First-principles data

formula & symmetry & functional & mean atomic volume [Å^3/atom] & lab value \\
\hline
moncheite (PtTe$_2$) & - & r²SCAN+rVV10 & 25.0 & volume = 24.43 Å³/atom (diffraction) \\
cesium silver fluoride (CsAgF$_4$) & I$\bar{4}$m2, No. 119 & DFT (r2SCAN) & 27.4 & - \\
Sr$_3$CaSn$_{16}$ intermetallic & Imm2, No. 44 & DFT (r2SCAN) & 28.6 & - \\
LaNiSiH & P$\bar{6}$m2, No. 187 & DFT (r2SCAN) & 15.3 & - \\
Cd$_7$Te$_6$Br$_2$ & P$\bar{4}$m2, No. 115 & r²SCAN+rVV10 & 33.9 & - \\
platinum thallium boride (Pt$_3$TlB$_2$) & P6/mmm, No. 191 & DFT (PBEsol) & 14.5 & - \\
RaAg intermetallic & Pm$\bar{3}$m, No. 221 & DFT (r2SCAN) & 37.1 & - \\
MnFeIr$_4$ intermetallic & P4/mmm, No. 123 & DFT (r2SCAN) & 13.7 & - \\